monoclinic Mg2CdI6 (C2/m, No. 12) by rVV10 (remark: without LO-TO splitting) -> highest zone-center phonon 227 cm-1
Sr2BiH2 (I4/mmm), on the lattice of Sr2BiF2 by DFT (r2SCAN) (remark: without LO-TO splitting) -> highest zone-center phonon 928 cm-1
tetragonal MoPt3 (I4/mmm, No. 139) by DFT (r2SCAN) (remark: without LO-TO splitting) -> highest zone-center phonon 181 cm-1
wurtzite cadmium telluride (P6_3mc, No. 186), P = 4 GPa by DFT (PBEsol) (remark: without LO-TO splitting) -> highest zone-center phonon 167 cm-1 [expt.: CdTe (F-43m) at ambient pressure: highest zone-centre phonon = 141 cm⁻¹ (Raman scattering)]
SrPt2GeAl (I-4m2) by HSE03 (remark: without LO-TO splitting) -> highest zone-center phonon 274 cm-1
hexagonal YNi3Ag2 (P6/mmm, No. 191) by DFT (PBEsol) (remark: without LO-TO splitting) -> highest zone-center phonon 281 cm-1
tetragonal LaRuSi (P4/nmm, No. 129) by DFT (PBEsol) (remark: without LO-TO splitting) -> highest zone-center phonon 359 cm-1
rhombohedral Cs3Rb2CuSb2 (R-3m, No. 166) by DFT (r2SCAN) (remark: without LO-TO splitting) -> highest zone-center phonon 231 cm-1
Au3Cu (Pm-3m), +1.2% shear strain between [110] and [001] by DFT (r2SCAN) (remark: without LO-TO splitting) -> highest zone-center phonon 158 cm-1
Ba2Au2Sn (Immm), -1.5% biaxial strain in the (100) plane by hybrid DFT (HSE06) (remark: without LO-TO splitting) -> highest zone-center phonon 109 cm-1
MoCo (P4/mmm), -1% biaxial strain in the (001) plane by DFT (LDA) (remark: without LO-TO splitting) -> highest zone-center phonon 246 cm-1
cubic BaFeO3 (Pm-3m, No. 221), (001) plane strained biaxially by -0.75% by PET-OMat-S (machine-learned potential) (remark: without LO-TO splitting) -> highest zone-center phonon 439 cm-1
tetragonal ordered ZrTa0.5Nb0.5Ge (P-4m2, No. 115) by hybrid DFT (HSE06) (remark: without LO-TO splitting) -> highest zone-center phonon 278 cm-1
rhombohedral Lu2AsBi (R-3m, No. 166) by DFT (r2SCAN) (remark: without LO-TO splitting) -> highest zone-center phonon 167 cm-1
tetragonal CuAgZnSiSe4 (I-4, No. 82) by PET-MAD-S 1.6+D3(BJ) (machine-learned potential) (remark: without LO-TO splitting) -> highest zone-center phonon 399 cm-1
triclinic SnHfSiGeO7 (P1, No. 1) by HSE03 (remark: without LO-TO splitting) -> highest zone-center phonon 960 cm-1